First-principles data

1. half-Heusler MgAuSn in F-43m, #216, uniaxial strain ∥ [110]: +2.4%: PBE+D3+SOC DOS near EF (about ±0.2 eV) 0.338 states/eV per atom, avg. Fermi velocity vF 9.308 10⁵ m/s
2. orthorhombic tungsten tetraboride (WB₄) in Immm, #71, -1.5% (001) biaxial strain: LDA (VWN) DOS near EF (about ±0.2 eV) 0.086 states/eV per atom
3. NiAs-type molybdenum mononitride, uniaxial strain ∥ [11-20]: +3%: r2SCAN+rVV10 DOS near EF (about ±0.2 eV) 0.454 states/eV per atom, avg. Fermi velocity vF 7.068 10⁵ m/s
4. cubic lanthanum dialuminide (LaAl₂) in Fd-3m, #227, using the CaAl₂ cell parameters: PBE DOS near EF (about ±0.2 eV) 0.626 states/eV per atom
5. monoclinic MoReC₂S₂ in P2/m, #10: LDA DOS near EF (about ±0.2 eV) 0.372 states/eV per atom
6. hexagonal MoSiC₂ in P6₃mc, #186: PBEsol DOS near EF (about ±0.2 eV) 0.347 states/eV per atom, GH 101.9 GPa, modulus of elasticity (Hill average) 265.5 GPa, elastic stiffness constant C11 375.7 GPa, elastic stiffness constant C12 157.9 GPa, elastic stiffness constant C13 123.8 GPa
7. trigonal MoReS₂Se₂ in P3m1, #156: PBE+D3(BJ) DOS near EF (about ±0.2 eV) 0.471 states/eV per atom
8. rock-salt cadmium(II) telluride in Fm-3m, #225: r2SCAN DOS near EF (about ±0.2 eV) 0.339 states/eV per atom, avg. Fermi velocity vF 5.167 10⁵ m/s
9. YMoSe3 in P3m1: LDA DOS near EF (about ±0.2 eV) 0.881 states/eV per atom, largest on-site spin moment 0.000 Bohr magnetons
10. trigonal Li₃Cu₃PAs in P3m1, #156, uniaxial strain ∥ [1-100]: -1%: RPBE DOS near EF (about ±0.2 eV) 0.061 states/eV per atom
11. ReWSe₄, freestanding sheet: PBE DOS near EF (about ±0.2 eV) 0.283 states/eV per atom
12. rhombohedral LiAc₄HgGe₂ in R-3m, #166, uniaxial strain ∥ [0001]: +2%: r2SCAN DOS near EF (about ±0.2 eV) 0.859 states/eV per atom
13. PbMgSe2 in P-6m2: PBE+D3(BJ) (remark: doubtful) DOS near EF (about ±0.2 eV) 0.235 states/eV per atom
14. trigonal MgCuZn₂O₄ in P3m1, #156, using the MgCdZn₂O₄ cell parameters: PBEsol DOS near EF (about ±0.2 eV) 0.445 states/eV per atom, spin polarization around the Fermi energy -49.27 %, largest on-site spin moment 0.357 Bohr magnetons
15. trigonal WSnS₃Se in P3m1, #156, -1% (0001) biaxial strain: vdW-DF-C09 DOS near EF (about ±0.2 eV) 0.290 states/eV per atom
16. tetragonal Sr₂TiRuO₆ in I4/m, #87, +1% (001) biaxial strain: revPBE DOS near EF (about ±0.2 eV) 0.263 states/eV per atom, spin polarization around the Fermi energy -72.50 %, largest on-site spin moment 1.248 Bohr magnetons
17. SiGe in P63/mmc: GFN1-xTB (tight binding) DOS near EF (about ±0.2 eV) 0.469 states/eV per atom, avg. Fermi velocity vF 6.433 10⁵ m/s, total-energy difference E − E_P3m1 350.2 meV atom⁻¹
18. MnFe3Ni4 in P2/m, +1.5% biaxial strain in the (001) plane, other dimensions held: PBEsol DOS near EF (about ±0.2 eV) 0.927 states/eV per atom, spin polarization around the Fermi energy -3.43 %, largest on-site spin moment 2.564 Bohr magnetons, half-trace of the in-plane stress tensor (compression negative) 6.530 GPa
19. monoclinic CaZrCd₄Sb₄ in P2/m, #10, -0.5% (001) biaxial strain: PBE (remark: doubtful) DOS near EF (about ±0.2 eV) 0.337 states/eV per atom
20. fcc cobalt metal: optB86b-vdW DOS near EF (about ±0.2 eV) 1.170 states/eV per atom, avg. Fermi velocity vF 3.680 10⁵ m/s, spin polarization around the Fermi energy -74.80 %, GH 107.8 GPa, modulus of elasticity (Hill average) 279.4 GPa, elastic stiffness constant C11 312.1 GPa; vs lab value: Young's modulus 199.7 GPa (β (fcc), 298 K), C11 225 GPa (298 K); Co (P63/mmc): shear modulus 75 GPa
21. Ti2AlN in P63/mmc, -3% biaxial strain in the (0001) plane, other dimensions held: PBEsol DOS near EF (about ±0.2 eV) 0.432 states/eV per atom, strain-induced change in total energy 32.12 meV atom⁻¹, half-trace of the in-plane stress tensor (compression negative) -14.19 GPa
22. CoNiSi2 in Pmm2: PBEsol DOS near EF (about ±0.2 eV) 0.380 states/eV per atom, avg. Fermi velocity vF 3.881 10⁵ m/s, spin polarization around the Fermi energy -21.55 %, largest on-site spin moment 0.311 Bohr magnetons
23. CaCu5-type LaCo5 in P6/mmm, +1.6% biaxial strain in the (11-20) plane, other dimensions held: PBEsol DOS near EF (about ±0.2 eV) 1.598 states/eV per atom, spin polarization around the Fermi energy -80.44 %, largest on-site spin moment 1.479 Bohr magnetons, half-trace of the in-plane stress tensor (compression negative) 4.838 GPa; vs lab value: unstrained LaCo5 (P6/mmm): ordered moment 1.76 μB (for Co, 293 K, time-of-flight neutron powder diffraction)
24. orthorhombic CoPtPdNi in Pmmm, #47: PBEsol DOS near EF (about ±0.2 eV) 1.387 states/eV per atom, avg. Fermi velocity vF 2.745 10⁵ m/s, spin polarization around the Fermi energy -68.23 %, largest on-site spin moment 1.885 Bohr magnetons
25. rhombohedral La₂WSe₆ in R-3, #148, pressure: 1.5 GPa: PBEsol DOS near EF (about ±0.2 eV) 0.482 states/eV per atom
26. TiSe2, sheet: WC (remark: doubtful) DOS near EF (about ±0.2 eV) 0.255 states/eV per atom
27. rhombohedral HfWCSi in R3m, #160, (0001) biaxial strain, ε∥ = -3%, ε⊥ = 0: LDA DOS near EF (about ±0.2 eV) 0.503 states/eV per atom, avg. Fermi velocity vF 4.078 10⁵ m/s
28. cubic W₆PtAg in Pm-3, #200: PBEsol DOS near EF (about ±0.2 eV) 0.847 states/eV per atom
29. orthorhombic TiTaSi₂ in Pmm2, #25: rSCAN DOS near EF (about ±0.2 eV) 0.500 states/eV per atom, avg. Fermi velocity vF 5.366 10⁵ m/s
30. hexagonal carborundum (SiC) in P-6m2, #187: PBEsol DOS near EF (about ±0.2 eV) 0.291 states/eV per atom, avg. Fermi velocity vF 10.80 10⁵ m/s
31. hexagonal Ti₄CoAlN₂ in P-6m2, #187, pressure: 4.5 GPa: PBEsol DOS near EF (about ±0.2 eV) 0.702 states/eV per atom
32. W2AgNi in Pmmm: r2SCAN DOS near EF (about ±0.2 eV) 0.959 states/eV per atom, avg. Fermi velocity vF 3.963 10⁵ m/s